[r2SCAN+U] henmilite (Ca2Cu[B(OH)4]2(OH)4) [P-1]: nearest neighbours (H–O) = 0.96 Å, nearest neighbours (B–O) = 1.47 Å, nearest neighbours (Cu–O) = 1.94 Å, nearest neighbours (Ca–O) = 2.38 Å
[HSE] InNpO₈Pb₂ [Cmmm, orthorhombic]: theoretical band gap = 0.6 eV
[r2SCAN+rVV10] Ca₂CuLaSe₄ [Cmcm, orthorhombic]: mean Bader basin volume (Ca) = 13.3 Å³, mean Bader basin volume (La) = 22.5 Å³, mean Bader basin volume (Cu) = 14.6 Å³, mean Bader basin volume (Se) = 33.1 Å³
[r²SCAN] Sc2Ni2Ga [Immm]: colour CIELAB (L*) = 76, colour CIELAB (a*) = 0.00, colour CIELAB (b*) = 0.00, colour CIELAB (C*) = 0.00
[r²SCAN] Ru₂Si [I4/mmm, tetragonal] (remark: metallic, and in good metals electrons carry most of the heat): bulk over shear modulus = 1.83, longitudinal sound speed = 7.07 km/s, transverse sound speed = 3.97 km/s, mean sound speed = 4.42 km/s, Debye temperature = 562 K, minimum lattice thermal conductivity = 1.5 W/(m K)
[r²SCAN] AsNi₇P₂ [I4/mmm, tetragonal]: electrons per atom (filled shells, Ni 3d) = 8.9, band centre from the Fermi level (filled shells, Ni 3d) = -2.35 eV, electrons per atom (filled shells, As 4s) = 1.7, band centre from the Fermi level (filled shells, As 4s) = -12.78 eV, electrons per atom (filled shells, As 4p) = 3.8, band centre from the Fermi level (filled shells, As 4p) = -5.63 eV
[r²SCAN] CaCu₂F₁₁ [I4/mcm, tetragonal]: formation energy = -1.7 eV per atom
[r²SCAN] Ni₃TiZn₂ [P4/mmm, tetragonal]: colour CIELAB (L*) = 78, colour CIELAB (a*) = 2, colour CIELAB (b*) = 5, colour CIELAB (C*) = 5
[r2SCAN+rVV10] GaV2Te4 [C2/m]: electrons per atom (filled shells, Ga 4s) = 1.6, band centre from the Fermi level (filled shells, Ga 4s) = -4.86 eV, electrons per atom (filled shells, Ga 4p) = 1.6, electrons per atom (filled shells, V 3d) = 3.8, band centre from the Fermi level (filled shells, V 3d) = -1.58 eV, electrons per atom (filled shells, Te 5s) = 1.8
[r2SCAN+rVV10] Ag₃S₂Se₂V [Cmm2, orthorhombic]: bulk modulus = 26 GPa
[HSE] C₆H₃₈B₂MgN₁₈ [R3̄, rhombohedral]: theoretical least direct gap = 6.44 eV, theoretical band gap with spin-orbit coupling = 6.31 eV
[r2SCAN+U] Cu₂La₂O₅ [P4₂/m, tetragonal]: formation energy = -2.4 eV per atom
[r²SCAN] Ca3LaSn2 [Pmc21]: shear modulus = 20.6 GPa, Young's modulus = 52.5 GPa, Poisson ratio = 0.27, density = 4.20 g/cm³, hydrostatic bulk modulus = 37.7 GPa, universal anisotropy index = 0.81
[r²SCAN] NbRh₂Sn [I4/mmm, tetragonal]: theoretical band gap with spin-orbit coupling = 0.00 eV
[r2SCAN+rVV10] ordered SnSe₀.₈S₀.₂ [I4/mmm, tetragonal]: absorption of a small sphere in water (400 to 700 nm) = 8.5 μm²/μm³, absorption of a small sphere in water (700 to 1350 nm) = 2.2 μm²/μm³
[r²SCAN] Mo₄V₄W₃ [C2/m, monoclinic]: mean Bader charge (V) = 0.69 e, mean Bader charge (W) = -0.58 e, mean Bader charge (Mo) = -0.26 e
[r²SCAN] CaPd₂Zn₂ [I4/mmm, tetragonal]: formation energy = -0.6 eV per atom
[r²SCAN] NbSn₃ [Imm2, orthorhombic]: unscreened plasma energy of free electrons = 4.64 eV, least unscreened plasma energy over polarisations = 3.41 eV, lowest plasmon = 15.38 eV, sunlight absorbed by an opaque piece = 44 %, daylight through a 10 nm film = 15 %, width of hyperbolic range = 0.07 eV
[r²SCAN] PtGa5 [I4/mcm]: colour CIELAB (L*) = 85, colour CIELAB (a*) = 0.00, colour CIELAB (b*) = -3, colour CIELAB (C*) = 3
[r²SCAN] AlAuNb [I4mm, tetragonal]: states at the Fermi level = 0.60 per eV per atom
[r²SCAN] AgAl₃Sr₃ [C2/m, monoclinic]: unscreened plasma energy of free electrons = 2.65 eV, least unscreened plasma energy over polarisations = 1.85 eV, lowest plasmon = 10.58 eV, plasmonic quality −ε1/ε2 at 633 nm = 0.29, sunlight absorbed by an opaque piece = 43 %, daylight through a 10 nm film = 36 %
[r2SCAN+rVV10] Sr5Cd2Sb5F [Cmcm]: volume = 30 Å³ per atom; vs expt.: volume 29.84 Å³/atom (120 K, diffraction)
[r²SCAN] Ga₁₂RhSc₃ [P4/mmm, tetragonal]: field gradient Vzz (Rh) = 1.52 ×10²¹ V/m², field gradient's asymmetry (Rh) = 0.00
[r²SCAN] Sr2NiIr2 [Immm]: nearest neighbours (Ir–Ir) = 2.47 Å, nearest neighbours (Ni–Ir) = 2.58 Å, nearest neighbours (Sr–Ni) = 3.11 Å